First-principles data

| Crystal | Space group | Case | Functional | Remark | Result | measured |
|---|---|---|---|---|---|---|
| ReCoB2 | Amm2, No. 38 | - | PBEsol | - | density of states within about 0.2 eV of the Fermi level 0.553 states/eV per atom; mean Fermi velocity 2.851 10⁵ m/s; shear modulus (Hill average) 140.4 GPa; Young's modulus (Hill average) 371.1 GPa; Poisson's ratio (Hill average) 0.321; longitudinal speed of sound in a polycrystal 6.526 km/s | - |
| Ba2Zn | I4/mmm, No. 139 | - | LDA | - | formation energy -0.13 eV per atom | - |
| WPt2 | I4/mmm, No. 139 | - | optB86b-vdW | - | formation energy -0.21 eV per atom | - |
| Hf2ZnN | P6_3/mmc, No. 194 | at 1.5 GPa | r2SCAN | - | volume 15.4 Å³ per atom | - |
| GeSeTe | C2/m, No. 12 | - | HSE06 | doubtful: it includes the strain energy of another functional's geometry | formation energy -0.02 eV per atom | - |
| LaTiO | P4/nmm, No. 129 | - | LAK | - | volume 18.7 Å³ per atom | - |
| Ta2W2Al | I4/mmm, No. 139 | - | r2SCAN | without LO-TO splitting | highest zone-center phonon 321 cm⁻¹ | - |
| CaLiPb | I4/mmm, No. 139 | - | PBEsol+D3(BJ) | doubtful: it includes the strain energy of another functional's geometry | formation energy -0.43 eV per atom | - |
| cotunnite-type MgH2 | - | - | SCAN | - | calculated band gap 2.43 eV | - |
| CaFeBiHfO6 | R3 | - | r2SCAN | not the ground state | magnetic moment 0.50 μB per atom | - |
| rhombohedral As2Te3 | - | -1.6% biaxial strain in the (0001) plane | r2SCAN+D3(BJ) | without LO-TO splitting | highest zone-center phonon 214 cm⁻¹ | unstrained As2Te3 (R-3m): highest zone-centre phonon = 198.3 cm⁻¹ (powder, 295 K, Raman scattering) |
| ordered Sn0.5Ge0.125Si0.375 | R3m, No. 160 | - | PET-OMat-S (machine-learned potential) | - | volume 28.3 Å³ per atom | - |
| PdAuZn | Cm | -2.25% biaxial strain in the (001) plane | HSEsol | - | calculated band gap 0.00 eV | - |
| ordered Ba0.2Ca0.8Te | C2/m, No. 12 | -4.5% biaxial strain in the (001) plane | PBEsol | - | longest distance from Ba to its first shell of neighbours 3.363 Å; strain normal to the (001) plane 3.337 % | - |
| ScZrN2 | R-3m, No. 166 | - | PBEsol | - | elastic Debye temperature 790.6 K | - |
| Ba2NBr | R-3m, No. 166 | - | PBEsol | without LO-TO splitting | highest zone-center phonon 348 cm⁻¹ | - |